Compound  Space group  System  Method  Volume per atom [Å³/atom]  measured
wurtzite InP  P6_3mc, #186  uniaxial strain ∥ [0001]: +1.5%  r2SCAN  26.0  unstrained InP (F-43m): volume = 25.27 Å³/atom (diffraction)